DFT results

| Crystal | Symmetry | experiment | Theory | Volume [Å³/atom] |
|---|---|---|---|---|
| Ti2MoN3 | Immm | - | MACE-MPA-0 (machine-learned potential) | 9.7 |
| Pt3Ge | No. 12 | - | DFT-PBEsol | 15.0 |
| BaSrZr2O6 | No. 38 | - | MACE-MPA-0 (machine-learned potential) | 15.0 |
| NaCl-type BaSe | - | volume = 35.94 Å³/atom (diffraction) | PET-OMat-S (machine-learned potential) | 37.4 |
| ScAlO3 | R3c | ScAlO3 (Pnma): volume = 9.30 Å³/atom (diffraction) | SevenNet-l3i5+D3(BJ) (machine-learned potential) | 9.8 |
| FeCoNiPt | Imm2 | - | EAM (force field) | 11.8 |
| AuTeI | No. 14 | volume = 32.36 Å³/atom (diffraction) | DFT-PBEsol | 32.8 |
| Zn3InSe3S | No. 123 | - | DFT-r2SCAN | 19.6 |
| Na3Ag2Cl5 | No. 71 | - | DFT-PBEsol | 21.1 |
| TlGaSeS | No. 69 | - | DFT-PBE | 26.5 |
| InGaAsSb | No. 6 | - | DFT-PBEsol | 28.4 |
| SnGeSb2TeSe4 | No. 8 | - | MACE-MPA-0 (machine-learned potential) | 30.3 |
| Bi2Sb4Se6Te3 | C2/m | - | PET-MAD-S 1.6+D3(BJ) (machine-learned potential) | 29.4 |
| Sb2SeS2 | No. 62 | - | PBE+D3(BJ) | 24.3 |
| Ta2NbV3N6 | P-6 | - | DFT-PBEsol | 10.3 |
| Ba2SrZrSn2O9 | No. 156 | - | DFT-PBE | 14.6 |